Simulation summary

At the HSE06 level, Sn3InNi4TaHf3 [P-4m2] shows a calculated band gap of 0.43 eV.
According to r²SCAN, the (101) surface of Zn2SnSiP4 [I-4] (remark: may be polar) has a surface energy of 1.06 J/m2.
According to r2SCAN+U, V11SrAs8O35 [P4] has a bulk modulus of 30 GPa.
At the r2SCAN+rVV10 level, GaF3 [R-3c] shows a volume of 11.1 Å³/atom. Experimentally, it has a volume of 11.77 Å³/atom (293 K, diffraction).
According to an optimally tuned hybrid (PBE-based, with a spin-orbit correction), Zn9Ge8Ta2O30 [R3] has a calculated excess of the least direct gap over the band gap, by the optimally tuned hybrid of 0.00 eV.
At the r2SCAN+rVV10 level, Ga2ZnCl4 [P2_1/c] shows an energy above competing phases of 119 meV/atom.
According to r²SCAN, L12 PbPt3 [Pm-3m] has a density of 19.19 g/cm³, an energy above competing phases of 36 meV/atom, a cohesive energy of 5.08 eV/atom and a states at Fermi level of 0.29 per eV per atom.
At the a hybrid's calculation of manganese's light (HSE06 ΔSCF on r2SCAN+U's structure, scaled to measurement) level, Sn3HfAu7Mg8Na7Sb2O28 [P1] shows an energy of Mn²⁺'s emission of 1.65 eV.
At the DD-r2SCANH with spin-orbit coupling level, LiZn6IO4F12 [Pmmm] shows a calculated band gap of 5.11 eV.
At the r²SCAN level, a (010)-oriented surface of ordered CsGa0.5Al0.5Se2 [C2] shows a surface energy of 0.10 J/m2.
At the r²SCAN level, Ca2AsI [R-3m] shows a density of 3.77 g/cm³, an energy above competing phases of -45 meV/atom and a cohesive energy of 3.72 eV/atom.
At the r²SCAN level, interstitial He in Pd7Al13 [Pm] (remark: in a cell of 40 atoms) shows a volume that one added He atom takes up of 4.1 Å³.